First-principles data

According to optPBE-vdW, CrMn2Ni (space group P4/mmm, No. 123) (remark: doubtful) has a density of states N(E) averaged over approximately EF ± 0.2 eV of 0.902 states/eV per atom, a mean Fermi velocity ⟨vF⟩ of 2.147 10⁵ m/s, a near-EF spin polarization of -48.44 % and a maximum atom-resolved spin moment of 2.704 μ_B. According to DFT (PBEsol), MgScAgNi (space group F-43m) has a density of states N(E) averaged over approximately EF ± 0.2 eV of 0.691 states/eV per atom, a mean Fermi velocity ⟨vF⟩ of 5.320 10⁵ m/s, a Hill shear modulus of 33.96 GPa, an isotropic Young's modulus in the Voigt–Reuss–Hill (VRH) scheme of 91.04 GPa, an elastic modulus C11 of 124.7 GPa and an elastic modulus C12 of 80.08 GPa. According to HISS, NSeTiZr (space group P-6m2, No. 187) has a density of states N(E) averaged over approximately EF ± 0.2 eV of 0.327 states/eV per atom. At the SOGGA level, Pt2AgAu (space group P2/m) (+2% biaxial strain in the (001) plane, other dimensions held) shows a density of states N(E) averaged over approximately EF ± 0.2 eV of 0.554 states/eV per atom, a mean Fermi velocity ⟨vF⟩ of 5.578 10⁵ m/s, an energy difference ΔE with respect to the unstrained lattice of 19.18 meV/atom and an average of the two in-plane principal stresses (tension taken as positive) of 9.258 GPa. At the r2SCAN meta-GGA level, InMg2NbRh4 (space group P4/mmm, No. 123) (remark: doubtful: the average over energy may be far from the value at the Fermi level itself, and can even change the other way) shows a density of states N(E) averaged over approximately EF ± 0.2 eV of 0.261 states/eV per atom. According to r2SCAN meta-GGA, SnTi3 (space group Pmmn, No. 59) has a density of states N(E) averaged over approximately EF ± 0.2 eV of 1.031 states/eV per atom. At the HSE06 hybrid DFT level, AuIn2 (space group C2/c, No. 15) shows a density of states N(E) averaged over approximately EF ± 0.2 eV of 0.307 states/eV per atom. At the WC level, CuLaLu2 (space group P4mm, No. 99) shows a density of states N(E) averaged over approximately EF ± 0.2 eV of 1.357 states/eV per atom and a mean Fermi velocity ⟨vF⟩ of 2.715 10⁵ m/s. At the BLYP+U level, CaInLa2S (space group P4/mmm, No. 123) shows a density of states N(E) averaged over approximately EF ± 0.2 eV of 0.650 states/eV per atom. According to HSE06 hybrid DFT, ZnZr2N (space group R3m) has a density of states N(E) averaged over approximately EF ± 0.2 eV of 0.346 states/eV per atom and a mean Fermi velocity ⟨vF⟩ of 5.002 10⁵ m/s. According to DFT (PBEsol), TiAlSi (space group P-62m) (on the lattice of ScAlSi) has a density of states N(E) averaged over approximately EF ± 0.2 eV of 0.872 states/eV per atom. According to DFT-LDA, β1-Cu3Al (space group Fm-3m) has a density of states N(E) averaged over approximately EF ± 0.2 eV of 0.256 states/eV per atom and a mean Fermi velocity ⟨vF⟩ of 12.08 10⁵ m/s. At the DFT (PBEsol) level, Hf2MoFe (space group Fm-3m) shows a density of states N(E) averaged over approximately EF ± 0.2 eV of 1.168 states/eV per atom, a Hill shear modulus of 65.26 GPa, an isotropic Young's modulus in the Voigt–Reuss–Hill (VRH) scheme of 174.4 GPa, an elastic modulus C11 of 292.9 GPa, an elastic modulus C12 of 119.4 GPa and an elastic modulus C44 of 53.87 GPa. At the DFT (PBEsol) level, InIrRhTa (space group I-4m2, No. 119) (on the lattice of ZrIrRhIn) shows a density of states N(E) averaged over approximately EF ± 0.2 eV of 0.860 states/eV per atom, a mean Fermi velocity ⟨vF⟩ of 2.361 10⁵ m/s, a direction-averaged ωp of 3.022 eV, an intraband plasma frequency ωp (E ∥ c) of 3.931 eV, a bulk resistivity × MFP, directional mean of 17.28 10⁻¹⁶ Ω m² and an in-plane ρλ product of 22.23 10⁻¹⁶ Ω m². According to DFT-LDA, CuPdTi (space group I4mm, No. 107) has a density of states N(E) averaged over approximately EF ± 0.2 eV of 0.652 states/eV per atom and a mean Fermi velocity ⟨vF⟩ of 2.741 10⁵ m/s. According to PBEsol+SOC, MoN3NbZr (space group P3m1, No. 156) has a density of states N(E) averaged over approximately EF ± 0.2 eV of 0.515 states/eV per atom. At the DFT-LDA level, HfNNb2 (space group P4/nmm, No. 129) (+1% biaxial strain in the (001) plane) (remark: doubtful: the average over energy may be far from the value at the Fermi level itself, and can even change the other way) shows a density of states N(E) averaged over approximately EF ± 0.2 eV of 0.754 states/eV per atom. At the AM05 level, AsGa2Ti6 (space group P-62m, No. 189) shows a density of states N(E) averaged over approximately EF ± 0.2 eV of 0.825 states/eV per atom. At the r2SCAN meta-GGA level, Al2Cu2YZr (space group P-6m2, No. 187) shows a density of states N(E) averaged over approximately EF ± 0.2 eV of 0.808 states/eV per atom. At the HSEsol level, ordered In0.5Al1.5NAs (space group Cm, No. 8) shows a density of states N(E) averaged over approximately EF ± 0.2 eV of 0.032 states/eV per atom. At the BEEF-vdW level, ordered Cs0.5Rb1.5CuO2 (space group Amm2, No. 38) shows a density of states N(E) averaged over approximately EF ± 0.2 eV of 0.827 states/eV per atom, a near-EF spin polarization of -99.95 % and a maximum atom-resolved spin moment of 0.343 μ_B. According to r2SCAN meta-GGA, bcc Nb (+1.5% uniaxial strain along [001]) has a density of states N(E) averaged over approximately EF ± 0.2 eV of 1.484 states/eV per atom, a mean Fermi velocity ⟨vF⟩ of 5.722 10⁵ m/s, a direction-averaged ωp of 9.223 eV, an unscreened plasma energy in the basal plane of 9.272 eV, an intraband plasma frequency ωp (E ∥ c) of 9.124 eV and a bulk resistivity × MFP, directional mean of 3.979 10⁻¹⁶ Ω m². In experiments on unstrained Nb (Im-3m), the plasma energy is 7.91 eV (from infrared Drude fit, optical), the plasma energy is 7.21 eV (from infrared Drude fit, optical) and the product of resistivity and mean free path is 3.7 10⁻¹⁶ Ω m² (the empirical constant of Goodman and Kuhn). At the HISS level, CdNi4Yb (space group F-43m, No. 216) (-1% biaxial strain in the (111) plane) shows a density of states N(E) averaged over approximately EF ± 0.2 eV of 0.474 states/eV per atom, an energy difference ΔE with respect to the unstrained lattice of 1.834 meV/atom and an average of the two in-plane principal stresses (tension taken as positive) of -2.236 GPa. According to r2SCAN meta-GGA, BaIr2P2 (space group I4/mmm, No. 139) has a density of states N(E) averaged over approximately EF ± 0.2 eV of 0.484 states/eV per atom, a direction-averaged ωp of 4.311 eV, an unscreened plasma energy in the basal plane of 4.390 eV, an intraband plasma frequency ωp (E ∥ c) of 4.149 eV, a bulk resistivity × MFP, directional mean of 15.11 10⁻¹⁶ Ω m² and an in-plane ρλ product of 14.78 10⁻¹⁶ Ω m².